ZnSnO3 in R32 was studied in PBEsol, where its lattice parameter a equals 5.278 Å, its c equals 14.22 Å, its D$_{calc}$ equals 6.740 g/cc and its mean nearest-neighbor separation equals 2.033 Å.
Ti3Nb2N5 in Immm (+2% biaxial strain in the (001) plane) was studied in r²SCAN (remark: doubtful), where its strain-induced change in total energy equals 12.67 meV atom⁻¹.
tetragonal barium titanium oxide ((001) biaxial strain, ε = -2.4%) was studied in PBE, where its V/N equals 13.7 Å3/atom. When unstrained BaTiO3 (P4mm) is measured, the volume is 12.86 Å³/atom (diffraction).
Within rev-vdW-DF2, WMoSe$_3$Te in P3m1, No. 156 ((0001) biaxial strain, ε = +1.6%) is found to have a V/N of 22.2 Å3/atom.
PbSi$_2$C$_2$Sn in P3m1, No. 156 was studied in rev-vdW-DF2, where its V/N equals 16.9 Å3/atom.
Within PBEsol, FeCoO$_2$ in P3m1, No. 156 is found to have a lattice parameter a of 3.057 Å, a c of 13.79 Å, a D$_{calc}$ of 6.554 g/cc and a mean nearest-neighbor separation of 2.096 Å.
Within PBE0, Pb$_2$SnTiO$_6$ in P4mm, No. 99 is found to have a computed E$_{gap}$ of 3.65 eV.
Within TPSS, PbBiSbTe$_4$ in I-4m2, No. 119 (at 2 gigapascals) is found to have a computed E$_{gap}$ of 0.00 eV.